Simulation summary

| Formula | Symmetry | Functional | Result | observed |
|---|---|---|---|---|
| Sc₃TlN | Pm-3m, No. 221 | DFT-PBE | net moment 0.00 μB per atom | - |
| HgNO2 | P21/c | r²SCAN+rVV10 | volume 16.1 Å³ per atom | - |
| FrMnF₃ | P6₃/mmc, No. 194 | DFT-r2SCAN | largest atomic moment 4.20 μB; magnetisation 0.00 T; lead of parallel spins over the best other order -35 meV per magnetic atom | - |
| tetragonal Mn2RhSn | I-4m2 | DFT-PBE | largest atomic moment 3.41 μB; magnetisation 0.14 T; size of the spin polarisation at Fermi level 20 %; lead of parallel spins over the best other order -218 meV per magnetic atom | ordered moment = 3.47 μB (inverse tetragonal Heusler, for Mn, 1.8 K, powder neutron diffraction), saturation moment per atom = 0.4925 μB (inverse tetragonal Heusler, 1.8 K, SQUID magnetometry) |
| Fe3Ge4As3 | R-3m | DFT-r2SCAN | net moment 0.00 μB per atom | - |
| Li₄SeO₅ | I4/m, No. 87 | DFT-r2SCAN | density 3.67 g/cm³; cohesive energy 3.96 eV/atom | - |
| Cs₂KPd₃Tl₄ | R3m, No. 160 | DFT-r2SCAN | density 5.81 g/cm³; cohesive energy 2.45 eV/atom; states at Fermi level 0.92 per eV per atom | - |
| Cs₂KCoI₆ | Fm-3m, No. 225 | DFT-r2SCAN | theoretical least direct gap 0.92 eV | - |